Calculated properties

Compound  Symmetry  System  Theory  Remark  Result  experiment
rhombohedral AlNb2C  R-3m, rhombohedral  +3% biaxial strain in (0001), no Poisson relaxation  r2SCAN  without LO-TO splitting  highest-frequency Γ mode without LO–TO splitting 601 cm^-1  -
monoclinic InAgRb2I4  P2/m, monoclinic  -  PBEsol  -  calculated band-gap energy 2.00 eV  -
orthorhombic SnCaSr  Pnma, orthorhombic  -  HSE06  -  volume 35.3 Å³/atom  volume = 35.12 Å³/atom (diffraction)
monoclinic GeAs  C2/m  -  optB88-vdW  -  formation energy -0.06 eV/atom  -
cubic PbMgF6  Fm-3m, cubic  -  LDA  -  volume 15.9 Å³/atom  PbMgF6 (R-3): volume = 13.88 Å³/atom (diffraction)
D0a Cu3Ti  -  -  HSE06  -  volume 12.9 Å³/atom  -
rhombohedral Ge7Sb  R3m, rhombohedral  -  PBEsol  -  formation energy 0.22 eV/atom  -
cubic RhYTe  F-43m, cubic  (111)-plane biaxial strain: -0.8%  HSE06  -  calculated band-gap energy 0.90 eV  -
orthorhombic SnGe2Pb2  Imm2, orthorhombic  -  PET-MAD-S 1.6 (machine-learned potential)  -  volume 32.6 Å³/atom  -
hexagonal La2O3  P-3m1, trigonal  -0.75% axial strain in the [1-100] direction  r2SCAN  -  calculated min. direct gap 4.346 eV  La2O3 (C-form, Ia-3): optical gap = 5.6 eV (film, onset of strong absorption, UV absorption edge)
antiperovskite CuNi3N  -  -  SOGGA11  -  near-Fermi-level density of states (DOS, window half-width ≈ 0.2 eV) 1.100 states/eV per atom  -
tetragonal InV2  I4/mmm, tetragonal  (001)-plane biaxial strain: -3%  PET-MAD-S 1.6 (machine-learned potential)  -  strain-induced change in total energy 18.13 meV/atom; mean in-plane normal stress in the tension-positive convention -6.330 GPa  -
BeCdSeTe  Pmm2  -  rMS-RPBEl  -  volume 25.9 Å³/atom  -
cubic TaLuBa2O6  Fm-3m, cubic  -  vdW-DF-cx  -  formation energy -3.60 eV/atom  -
tetragonal In2CuAgTe4  I-42m, tetragonal  (001)-plane biaxial strain: +2%  r2SCAN+D3(BJ)  -  volume 31.9 Å³/atom  -
fluorite CeO2  -  (110)-plane biaxial strain: -4.5%  r2SCAN  -  min. optical phonon freq. at Γ (imag. as negative) 273.5 cm^-1; ε∞ (isotropic average) 6.717; polarization-averaged long-wavelength refractive index 2.592  unstrained CeO2 (Fm-3m): electronic permittivity = 5.31 (single crystal, transmissivity and reflectivity), refractive index = 2.42 (at 589 nm)
tetragonal CuNaAsO4  I-4, tetragonal  -  PBEsol+SOC  -  total magnetic moment per atom 0.14 μB/atom  -
MoP2  Cmc21  +2% biaxial strain in the (100) plane, other dimensions held  PBEsol  -  near-Fermi-level density of states (DOS, window half-width ≈ 0.2 eV) 0.168 states/eV per atom; strain-induced change in total energy 16.59 meV/atom; mean in-plane normal stress in the tension-positive convention 8.799 GPa  -
monoclinic InRb2CsCl4  P2/m, monoclinic  -  PBEsol  -  incompressibility 18 GPa  -
BaSrH3Br  C2/m  -  PET-OMat-S (machine-learned potential)  -  formation energy -1.01 eV/atom  -
CdHg6Se5Te2  R3m  -  r2SCAN  -  formation energy -0.28 eV/atom  -
rhombohedral InCdCaNaBr6  R3, rhombohedral  -  MACE-MPA-0 (machine-learned potential)  -  Debye characteristic temperature from elastic data 145.2 K  -
Mg2Zn3CdS2Se4  P1  -  HSE06  -  formation energy -1.07 eV/atom  -
hexagonal W3Te4  P6_3/m, hexagonal  -  PBEsol  -  formation energy 0.23 eV/atom  -
Co4PdPt3  I4/mmm  -  MACE-MPA-0 (machine-learned potential)  -  G_VRH 104.8 GPa; VRH Young's modulus 271.7 GPa; Γ-point frequency of the computational cell's topmost phonon branch 223.2 cm^-1; VRH Poisson's ratio 0.296; longitudinal acoustic velocity (polycrystalline average) 5.030 km/s; speed of sound (shear waves, polycrystal) 2.710 km/s  -
RbK2ScCl6  R-3  -  r2SCAN  -  unit-cell parameter a 7.852 Å; unit-cell parameter c 18.05 Å; mass density 2.178 g cm⁻³; average nearest-neighbor distance 2.702 Å; smallest first-neighbour distance of chlorine 2.502 Å; distance from chlorine to the furthest atom in its first coordination sphere 2.502 Å  -
tetragonal Zn2SrBa  P4/mmm, tetragonal  -  PBEsol  -  incompressibility 26 GPa  -
tetragonal Bi2Ba5OS  P4/mmm, tetragonal  -  HSE06  -  min. optical phonon freq. at Γ (imag. as negative) -65.95 cm^-1  -
rhombohedral Ga2NP  R3m, rhombohedral  (0001)-plane biaxial strain: +3%  r2SCAN  -  ε⊥ (normal to the (0001) plane) -1.282 %  -
hexagonal Au2Sb  P6_3/mmc, hexagonal  -  PBEsol  -  phonon-limited basal-plane resistivity at room temperature 13.06 uOhm cm; phonon-limited resistivity along the c axis at room temperature 19.01 uOhm cm; EPC constant λ 0.539; electronic MFP λe (T = 300 K) 8.569 nm  -
CO2  Ibam  -  r2SCAN-L  -  volume 7.9 Å³/atom  CO2 (Pa-3): volume = 14.82 Å³/atom (150 K, diffraction)
hexagonal BiAgSr  P6_3mc, hexagonal  at the lattice parameters of CaAgBi  PET-OMat-S (machine-learned potential)  without LO-TO splitting  highest-frequency Γ mode without LO–TO splitting 145 cm^-1  -